Simulation summary

Crystal; Space group; System; observed; Theory; Remark; Result
K2Se4TiZn; P21; -; -; r2SCAN+rVV10; -; average volume per atom 29 Å^3/atom
NaBr (sodium bromide); P63/mmc; -; "NaBr (B1, Fm-3m): density = 3.202 g/cm³; NaBr (Fm-3m): cohesive energy = 138.7 kcal/mol"; r²SCAN; -; "ρ_calc 2.66 g/cm3; crystal binding energy relative to isolated atoms 2.95 eV atom⁻¹"
AsBeLi; P4/nmm; temperature: 300; -; PET-OMAD, anharmonic (SCPH), on a structure that the potential relaxed and DFT didn't; -; "lowest static phonon frequency in the supercell at 300 K (SCPH, machine-learned potential) 56 cm-1; static-limit frequency of the lowest-lying mode that doubles the unit cell, from SCPH at 300 K with a machine-learned force field 56 cm-1; degree of anharmonicity σ at 300 K from SCPH with a machine-learning potential 0.26; vibrational free energy at 300 K from SCPH with a machine-learned potential 20.4 meV atom⁻¹; onset temperature of phonon stability (SCPH, ML potential) 0.0 K"
LiReO4 (lithium perrhenate); C2/m; -; LiReO4 (P-1): density = 4.81 g/cm³; r²SCAN; -; "ρ_calc 5.21 g/cm3; decomposition energy ΔEd (compound minus competing phases) 11 meV atom⁻¹; crystal binding energy relative to isolated atoms 5.40 eV atom⁻¹"
N3NbTh; R3c; -; -; r2SCAN, of the electrons alone, at long wavelengths; -; "refractive index n 3.300; optical birefringence 0.339"
BaF6Pb2; P-31m; -; -; r²SCAN; -; magnetic moment 0.0 μ_B/atom
KGe3TaO9; P-6c2; gap: HSE06, wavelength: 589, thickness: 500; -; r2SCAN+rVV10 with independent particles and HSE06's gap, at long wavelengths; -; "long-wavelength refractive index (IPA) 1.71; zero-frequency birefringence at the independent-particle level 0.030"
BiCuK2; Cmcm; -; -; r2SCAN+rVV10; without LO-TO splitting; highest phonon wavenumber at q = 0 (without LO–TO splitting) 222 cm-1
SrIBr (strontium bromide iodide); Pnma; temperature: 300; -; r2SCAN+rVV10; -; "Γ_4ph/Γ_total of heat-carrying phonons at 300 K (r2SCAN, BTE) 12 %; phonon mean free path at which the normalized cumulative κL reaches 0.5 (BTE with r2SCAN, T = 300 K) 6.5 nm"
HgCl2 (mercury(II) chloride); Pnma; -; volume = 27.37 Å³/atom (diffraction); r2SCAN+rVV10; -; average volume per atom 26 Å^3/atom
ClF6O2P; Cmm2; -; -; HSE; -; calculated band gap 3.8 eV
MoRuZr2; Fm-3m; -; -; GGA-PBEsol; -; "minimum eigenvalue of the electron-phonon resistivity tensor ρe-ph at 300 K 11.31 μΩ cm; electrical resistivity anisotropy ratio (max/min) 1.00; resistivity due to phonon scattering at 77 K, calculated with Ziman's formula 1.64 μΩ cm; relative temperature coefficient of the electron-phonon resistivity, d(ln ρ)/dT, at 300 K 0.36 % per K; Drude relaxation time at 300 K 9.1 fs; PBEsol plasma energy 6.91 eV"
Li4MoO5; P-1; -; -; r²SCAN; -; r2SCAN electronic dielectric constant 3.88
PdZnBi; F-43m; -; -; GGA-PBEsol; -; "ρ_calc 10.13 g/cm3; DOS(EF) 0.35 per eV per atom"
AlBGa; P-3m1; -; -; r²SCAN; -; magnetic moment 0.0 μ_B/atom
As2ClO4Sc; Amm2; -; -; r²SCAN; -; "ρ_calc 4.30 g/cm3; decomposition energy ΔEd (compound minus competing phases) 93 meV atom⁻¹; crystal binding energy relative to isolated atoms 4.73 eV atom⁻¹"